DFT (r2SCAN) gives a Ge atom occupying an As lattice site (Ge_As) in B8 AlAs (1 in 36) a lattice constant a of 3.757 Å, a lattice constant c of 5.921 Å, a mean distance from the doped site to its 6 nearest neighbours of 2.638 Å and a change in volume per atom of 0.132 %.
hybrid DFT (HSE06) gives AlN(1 1 0) surface [P4₂/mnm] (13.1 Å film) a theoretical band gap of 3.61 eV. Measurements on bulk AlN (P63mc) find a band gap of 6.1 eV.
hybrid DFT (HSE06) predicts that TaIrRhCo [P1̄] has a theoretical band gap of 0.00 eV.
rev-vdW-DF2 predicts that As substituting for N (next to 3 Nb and 3 V) in Nb3V2N5 [P-6m2] (1 in 20) has a density of states within about 0.4 eV of the Fermi level of 0.234 states/eV per atom.
DFT (r2SCAN) gives Ti2Ir9Ni [P4/mmm] a density of states within about 0.4 eV of the Fermi level of 0.897 states/eV per atom.
PBEsol+U predicts that LiCrGe₂O₆ [C2/c] has a largest spin moment on one atom of 2.961 μB. Experimentally, LiCrGe2O6 (P21/c) has an ordered moment of 2.33 μB (for Cr).
hybrid DFT (HSE06) gives La₄Cu₈Ge₂Sb₅P [I4̄2m] a volume of 20.5 Å³/atom.
TASK gives the (110) surface of Tl2HgBr4 [C2/m] (8.4 Å film) a theoretical band gap of 3.78 eV.